crystal; symmetry; system; theory; remark; result; lab value
ferroelectric lithium tantalate; -; (112̄0) face, t_film = 10.2 Å; revPBE; -; electron affinity 3.38 eV; -
6H-Ba₄Ta₂O₉; P6₃/m; neutral vacancy on the Ba sublattice (site 3 of 3), 30-atom supercell; PBEsol; -; "net spin magnetisation per cell 1.992 Bohr magnetons; largest on-site spin moment 0.192 Bohr magnetons"; -
β-silicon nitride; -; (0001) face, t_film = 7.3 Å; PBEsol+D3; doubtful: it includes the strain energy of another functional's geometry; surface energy 3.23 J m⁻²; Si3N4 (phase not stated): mean surface energy 1.8 J/m² (clean powder)
RuNiSi; Pm; Mn at the Ni position (site 4 of 4), substituted fraction x = 1/8; PBEsol; -; substitution energy E_sub 0.50 eV; -
ThRh₂Si₂; I4/mmm; -; PET-MAD-S 1.6 (machine-learned potential); -; heat of formation -1.16 eV per atom; -
molybdenum digermanide; Pnma; (100) face, t_film = 12.6 Å; PBEsol; -; vacuum work function 4.85 eV; -
KAlTi₂O₆; Amm2; (110) face, t_film = 4.3 Å; HSE06; -; electron affinity 2.53 eV; -
beta-GaAlO3; C2/m; (100) surface, 11.8 Å film; PBE0@PBE; -; theoretical energy band gap 5.49 eV; GaAlO3 (alloy, R-3c): band gap 6.45 eV (film, XPS energy-loss onset)
2H-SnS2; P-3m1; sheet, 5 layers; PBE+D3(BJ); -; "mean nearest-neighbour distance 2.582 Å; thickness d from the bottommost to the topmost atom 26.21 Å; mean layer spacing 5.812 Å"; -
TiO2; P6222; (10-11) surface, 7.8 Å film; HSEsol; -; theoretical lowest direct bandgap 5.155 eV; bulk TiO2 (anatase, I41/amd): smallest direct gap 3.5 eV
MgCdZnO₃; P3m1; neutral vacancy on the O sublattice (next to 3 Mg and 1 Zn), 36-atom supercell, referenced to the pure elements; PBEsol; -; ΔEf 5.15 eV; -
Nb₂CO; P6̄2m; Hf at the Nb position (next to 3 C and 3 O), 16.7% Hf doping; LDA; -; "lattice parameter a 5.238 Å; c 5.859 Å; mean dopant–neighbour distance over the 6 closest atoms 2.198 Å; change in cell volume per atom 1.482 %"; -
beta-lead monoxide; -; In at the Pb position, substituted fraction x = 1/16; LDA; doubtful: it includes the strain energy of another functional's geometry; substitution energy E_sub 0.52 eV; -
L12-ordered Fe₃Pt; -; -; PBE; doubtful: it includes the strain energy of another functional's geometry; heat of formation -0.06 eV per atom; -
MgCuIn₄S₈; F4̄3m; -; PBEsol; -; energy relative to the composition-weighted average of CuIn₂S₄ and MgIn₂S₄ in their I41/amd forms 11.10 meV atom⁻¹; -
Sn₃SiC₄; P4̄3m; neutral Sn-on-Si antisite defect, 32-atom supercell, referenced to the pure elements; PET-OMAD-S (machine-learned potential); -; ΔEf 1.68 eV; -
CsInTe₃; P2₁/c; (010) face, t_film = 13.3 Å; PBEsol; -; electron affinity 3.09 eV; -
FeNiSi₂; Pmn2₁; (010) face, t_film = 5.3 Å; PBEsol; doubtful; mean density of states in a window of roughly ±0.2 eV centred on EF 1.368 states/eV per atom; -
WMoSe₃Te; P3m1; neutral vacancy on the W sublattice, 24-atom supercell; PBE; doubtful; net spin magnetisation per cell 0.000 Bohr magnetons; -
TaNbO₅; P2/m; vanadium at the Ta position, substituted fraction x = 1/4; HSEsol; -; "theoretical largest energy gap near the Fermi level 2.736 eV; theoretical highest occupied to lowest unoccupied eigenvalue gap 2.736 eV"; -
stannite Cu₂HgSiTe₄; -; Ga at the Si position, substituted fraction x = 1/4; BLYP; -; theoretical highest occupied to lowest unoccupied eigenvalue gap 0.000 eV; -
Be2Cd3S4Te; I-4m2; -; PET-OMAD-S (machine-learned potential); -; average volume per atom 21.5 Å³/atom; -
Zn₆S₅Te; P3m1; Al at the Zn position (site 2 of 6), substituted fraction x = 1/18; PBE; -; "lattice parameter a 3.961 Å; c 19.43 Å; mean dopant–neighbour distance over the 4 closest atoms 2.325 Å; change in cell volume per atom 1.477 %"; -
Hf₂Cd; I4/mmm; (001) face, t_film = 6.9 Å; LDA; -; vacuum work function 4.35 eV; -
Al2NP; P3m1; (11-20) surface, 3.5 Å film; PBEsol; -; surface energy 0.50 J m⁻²; -
aluminium phosphide; -; (110)-oriented slab, ~10 Å thick, outermost P replaced by N; PBE; -; electron affinity 4.58 eV; -
HfWCN; P3m1; (112̄0) face, t_film = 7.4 Å; LDA; -; theoretical energy band gap 0.00 eV; -
In₂Ga₄P₃Sb₃; Pmm2; -; revPBE; -; mean density of states in a window of roughly ±0.4 eV centred on EF 0.045 states/eV per atom; -
Ru2NiSi6; Immm; (100) surface, 7.7 Å film; r2SCAN; -; surface energy 1.42 J m⁻²; -
BaCa₂As₂; Cmc2₁; -; SevenNet-l3i5 (machine-learned potential); -; lowest zone-center optical phonon frequency (negative if imaginary) 42.79 cm-1; -
Rb2AgInCl6 double perovskite; Fm-3m; -; PBE; doubtful: it includes the strain energy of another functional's geometry; heat of formation -1.38 eV per atom; -
Ca₃CO; Pm3̄m; -; MACE-MPA-0 (machine-learned potential); -; bulk modulus B 45 GPa; -